At the r²SCAN+rVV10 level, CsHfReN4 (Pna21) shows a mean atomic volume of 21.1 Å³ per atom.
At the r2SCAN level, Mg3W2N6 (C2/m) shows a mean atomic volume of 10.8 Å³ per atom.
According to r2SCAN, Zn24S23 (Pm) (no spin) has a mean atomic volume of 19.5 Å³ per atom.
According to r2SCAN, HoHfPt6 (P4/mmm) has a mean atomic volume of 16.5 Å³ per atom.
At the r2SCAN level, ThMgAl44Si14 (P2) shows a mean atomic volume of 16.1 Å³ per atom.
According to r2SCAN, Mg5Nb4O15 (P1) has a mean atomic volume of 11.0 Å³ per atom.
According to r²SCAN+rVV10, Ag3SbSe2S2 (C2) has a mean atomic volume of 24.3 Å³ per atom.
According to r2SCAN, HfZr3O6 (Cmm2) has a mean atomic volume of 11.2 Å³ per atom.
At the r2SCAN level, Pd2GaGe (P21) shows a mean atomic volume of 15.1 Å³ per atom.
According to r²SCAN+rVV10, RbAuSe3 (C2/c) has a mean atomic volume of 29.6 Å³ per atom.
According to r2SCAN, Pb2(PO4)Cl (P21/c) has a mean atomic volume of 18.4 Å³ per atom.
According to r2SCAN, Sc6Nb2C7 (Fm-3m) has a mean atomic volume of 12.9 Å³ per atom.
According to r²SCAN+rVV10, alpha-AlO(OH) has a mean atomic volume of 7.3 Å³ per atom. In experiments on AlO(OH) (Pnma), the volume is 7.38 Å³/atom (diffraction).
According to HSE06, HfSnO4 (P2/c) has a mean atomic volume of 12.1 Å³ per atom.
At the r2SCAN level, CrTaO4 (P-421m) shows a mean atomic volume of 10.9 Å³ per atom.
At the r²SCAN0 level, Sr15LaAcHf15O48 (P1) shows a mean atomic volume of 13.8 Å³ per atom.
At the r²SCAN+rVV10 level, Mg2Ti7C7O2 (I4/mmm) shows a mean atomic volume of 10.0 Å³ per atom.
At the r2SCAN level, Ba3Sc2Te2O12 (Pn-3m) shows a mean atomic volume of 14.1 Å³ per atom.
At the r2SCAN level, half-Heusler MnNiSb shows a mean atomic volume of 17.1 Å³ per atom. In the lab, it shows a volume of 17.23 Å³/atom (diffraction).
At the r²SCAN+rVV10 level, Sr11Sb4Te5 (Cc) shows a mean atomic volume of 36.4 Å³ per atom.
At the r2SCAN level, TiInB (Cmmm) shows a mean atomic volume of 15.4 Å³ per atom.
At the r2SCAN level, FeB3 (P63/mmc) shows a mean atomic volume of 7.6 Å³ per atom.
At the r²SCAN+rVV10 level, SrPbCdF6 (P-3m1) shows a mean atomic volume of 15.3 Å³ per atom.
According to r²SCAN+rVV10, MgAlSbSe (Pca21) has a mean atomic volume of 27.7 Å³ per atom.